As3 In4 N1 (space group P3m1, trigonal) / HSEsol / atomic volume: 24.2 Å^3/atom
Mn2 V1 (space group I4/mmm, tetragonal) / hybrid DFT (HSE06) / atomic volume: 11.2 Å^3/atom
Ag3 Li1 Pd4 Zr4 (space group Imm2, orthorhombic) / PET-OMat-S (machine-learned potential) / atomic volume: 18.1 Å^3/atom
Nb1 Rh5 (space group Cmmm, orthorhombic), -2.4% (001) biaxial strain / PET-OMAD-S (machine-learned potential) / atomic volume: 13.6 Å^3/atom
Si2Ge3C (space group Imm2), at 10 GPa / DFT (r2SCAN) / atomic volume: 16.5 Å^3/atom
Au1 C1 N1 (space group R3m, rhombohedral) / rVV10 / atomic volume: 18.8 Å^3/atom
ordered CuBr$_{0.5}$I$_{0.5}$ (space group P4$_2$cm, tetragonal) / HSE06+D3(BJ) / atomic volume: 26.4 Å^3/atom
Mo8 Pd1 (space group I4/mmm, tetragonal) / PET-MAD-S 1.6 (machine-learned potential) / atomic volume: 15.8 Å^3/atom
ScZnSn (space group Cmcm) / DFT (r2SCAN) / atomic volume: 19.8 Å^3/atom
Cd7S3SeTe3 (space group R3m) / DFT (r2SCAN) / atomic volume: 29.9 Å^3/atom
ordered Hf$_{1.5}$Ti$_{0.5}$Sn (space group Fmm2, orthorhombic) / rev-vdW-DF2 / atomic volume: 21.8 Å^3/atom
MgRuPdIn (space group F-43m), -2.4% biaxial strain in the (111) plane / r2SCAN+D3(BJ) / atomic volume: 15.2 Å^3/atom
Al2 Ir1 Pt1 (space group Cmmm, orthorhombic) / DFT (r2SCAN) / atomic volume: 13.9 Å^3/atom
hcp Au (space group P63/mmc) / PET-OMAD-S (machine-learned potential) / atomic volume: 17.0 Å^3/atom; vs experimental value: volume 17.77 Å³/atom (diffraction)
In1 Nb3 (space group Cmmm, orthorhombic) / PET-OMat-S (machine-learned potential) / atomic volume: 19.3 Å^3/atom; vs experimental value: In1 Nb3 (Pm-3n): volume 18.64 Å³/atom (diffraction)
Cs2TeBr3Cl3 (space group Cm) / HSE12 / atomic volume: 36.9 Å^3/atom